Calculated properties

crystal	symmetry	case	theory	result	measured
rhombohedral Ge2BiSbTe5	R3m, no. 160	As-on-Te substitution (As_{Te}) (site 5 of 5), x_As = 5%	r²SCAN+rVV10	lattice parameter along the a axis 4.203 angstrom; lattice constant c 53.86 angstrom; average nearest-neighbor distance at the 3-coordinate dopant site 2.579 angstrom; change in average atomic volume -1.915 %	-
orthorhombic Pt4GeSi	Cmmm, no. 65	-	DFT-r2SCAN	lattice parameter along the a axis 5.620 angstrom; b-axis lattice constant 6.071 angstrom; lattice constant c 5.638 angstrom	-
alpha-V2O5	-	-	DFT-PBEsol	lattice parameter along the a axis 3.535 angstrom; b-axis lattice constant 11.53 angstrom; lattice constant c 4.296 angstrom; calculated density 3.448 g/cm^3; mean distance to the closest neighbouring atom 1.688 angstrom; minimum atomic pair distance r_min 1.579 angstrom	a = 11.512, b = 4.371, c = 3.564 Å (alpha, orthorhombic layered, Pmnm setting, X-ray diffraction, on the paper's own axes), density 3.36 g/cm³ (orthorhombic)
monoclinic HfTi3O8	P2/m, no. 10	vanadium-on-Ti substitution (site 1 of 2), substituted fraction x = 1/6	DFT-PBEsol	lattice parameter along the a axis 4.629 angstrom; b-axis lattice constant 3.023 angstrom; lattice constant c 9.255 angstrom; average nearest-neighbor distance at the 6-coordinate dopant site 1.944 angstrom; change in average atomic volume -0.424 %	-